First-principles data

formula, symmetry, case, functional, remark, calculated electronic band gap [eV], experimental value
InN (indium nitride), -, +0.75% uniaxial deformation along [1-100], HSE06, -, 0.48, unstrained InN (P63mc): band gap 0.7 eV (photoluminescence)
Nb3Ta3PtAl, R3, on the lattice of Nb3Mo3PtAl, PBEsol, -, 0.00, -
TiWO5, Amm2, +3% biaxial strain in the (010) plane, PBE, doubtful: the cell's symmetry or starting geometry may have kept it from a lower structure, 0.00, -
rock-salt AgCl, Fm-3m, on the lattice of NaCl, PBEsol, -, 0.74, "unstrained AgCl (rock-salt, Fm-3m): band gap 3.2 eV (300 K, indirect)"
MoS2, -, "sheet, on the lattice of MoSe2", HSE06@PBE, -, 1.49, -
Mg2ZnS3, P-3m1, -, r2SCAN, -, 2.18, -
monoclinic O8 Si3 W1, "C2, No. 5", -2% uniaxial deformation along [001], GLLB-SC, -, 3.18, -
rhombohedral Al2 La1 O6 Y1, "R32, No. 155", +1.2% equibiaxial strain in (0001), HSE06@PBE, -, 6.70, -
CoNiGeSi, P21, +1.6% biaxial strain in the (001) plane, rVV10, -, 0.00, -
trigonal ordered HfS0.4Se1.6, "P-3m1, No. 164", ordered P-3m1 structure with 20% unlike-atom pairs, PBE, -, 0.33, "HfS0.4Se1.6 (alloy, CdI2-type layered hexagonal, P-3m1): band gap 1.35 eV (300 K, optical absorption)"
Ga3NSb2, P3m1, -, PBEsol, -, 0.00, -
monoclinic Mo1 S1 Se1, "Cm, No. 8", "biaxially strained by -3.6% in the (100) plane, cell otherwise fixed", optB88-vdW, -, 0.80, "Mo1 S1 Se1 (P3m1): optical gap 1.68 eV (film, 1 layer, photoluminescence)"
anatase-type zirconium dioxide, "I4_1/amd, No. 141", at the lattice parameters of SnO2, GW (G0W0 from PBE), -, 5.53, unstrained ZrO2 (phase not stated): band gap 5.8 eV
antifluorite magnesium germanide, -, -, HSE06, -, 0.55, band gap 0.55 eV (cubic)
trigonal B1 Ga2 N4 Sc1, "P3m1, No. 156", at the lattice parameters of ScAl2BN4, HSE06, -, 3.40, -
tetragonal Ba2 Ca2 Hg1 Mn3 O8, "P4/mmm, No. 123", at the lattice parameters of HgBa2Ca2Cu3O8, LDA, -, 0.00, -
orthorhombic magnesium silicon nitride, -, -, WC, -, 4.03, "band gap 5.6 eV (wurtzite-type superstructure, orthorhombic, powder, X-ray absorption and emission spectroscopy)"
orthorhombic Bi1 Cl2 Cu1 S1, "Cmcm, No. 63", -, HSE06, -, 1.66, "band gap 1.44 eV (polycrystal, optical transmission)"
hexagonal Cl1 K2 N1, "P-6m2, No. 187", -, WC, -, 0.00, -
willemite-II silicon nitride, -, +3% equibiaxial strain in (111), BLYP, -, 3.52, unstrained Si3N4 (amorphous): band gap 5.0 eV (298 K)
24R-SiC, R3m, -, r2SCAN+D3(BJ), -, 2.10, band gap 2.73 eV (24R)
WO3, P4/nmm, +3% uniaxial strain along [110], HSE06@PBE, "doubtful: the step to a band edge, which was taken from another method's bands, may not hold here", 2.09, unstrained WO3 (P21/c): band gap 2.75 eV (crystalline)
MgS2, R-3m, -, HSE06@PBE, -, 2.08, -
tetragonal N2 Sc1 Y1, "P4/mmm, No. 123", at the lattice parameters of ScInN2, PBEsol0, "doubtful: the step to a band edge, which was taken from another method's bands, may not hold here", 1.47, -
monoclinic O7 Sc1 Si2 Y1, "C2, No. 5", at the lattice parameters of ScInSi2O7, PBE, -, 4.87, -
ordered SnS1.5Se0.5, -, "two-dimensional crystal, isotropic in-plane strain of +1%", HSE06@PBE, -, 1.87, -
rhombohedral Ga1 In1 O6 Sc2, "R3, No. 146", -1.5% uniaxial deformation along [1-100], HSE03, -, 4.72, -
trigonal Hf2 Mo1 N4 Zr1, "P3m1, No. 156", -, TPSS, -, 0.00, -
wurtzite magnesium sulfide, "P6_3mc, No. 186", -, GW (G0W0 from PBE), -, 5.11, -
Sn2GeSiO8, Pm, "+1.5% biaxial strain in the (001) plane, other dimensions held", HSE06@PBE, -, 2.56, -
triclinic N2 O1 Zr2, "P1, No. 1", -4.5% uniaxial deformation along [001], HSE06@PBE, -, 3.13, -
orthorhombic Co5 Ir1, "Amm2, No. 38", +1% equibiaxial strain in (100), PBE, -, 0.00, -